DFT results

Within MS0, matlockite-type CeOCl is found to have an atomic volume of 19.1 A^3/atom. Experimentally, CeOCl (P4/nmm) has a volume of 19.08 Å³/atom (diffraction).
Within r²SCAN+rVV10, Ta2WMn [Pmma, no. 51] is found to have an atomic volume of 15.4 A^3/atom.
Within r2SCAN meta-GGA, Mn2ZnC [R-3m, no. 166] (remark: doubtful) is found to have an atomic volume of 11.3 A^3/atom.
Within HSE06+D3, La2H4BrCl [P2/m, no. 10] is found to have an atomic volume of 18.1 A^3/atom.
Within r2SCAN meta-GGA, GdGa3O6 [C2/m] is found to have an atomic volume of 12.6 A^3/atom.
LaLiIn5 [P4/mmm, no. 123] was studied in MACE-MPA-0 (machine-learned potential), where its atomic volume equals 25.7 A^3/atom.
KLaZr2O6 [C2/m, no. 12] was studied in r2SCAN meta-GGA, where its atomic volume equals 19.0 A^3/atom.
IrGe [Pnma] was studied in r2SCAN meta-GGA, where its atomic volume equals 15.6 A^3/atom. In the lab, it shows a volume of 15.37 Å³/atom (diffraction).
Within DFT (PBEsol), NbWC2 [Imm2] is found to have an atomic volume of 10.8 A^3/atom.
Within HSE06 hybrid DFT, Sc6MgZnO2 [Fm-3m] is found to have an atomic volume of 17.2 A^3/atom.
Within PET-OMat-S (machine-learned potential), ordered HfTe0.5Se0.5 [Pc, no. 7] is found to have an atomic volume of 21.7 A^3/atom.
Hf2SiGeO8 [I-4m2, no. 119] was studied in SevenNet-0 (machine-learned potential), where its atomic volume equals 11.4 A^3/atom.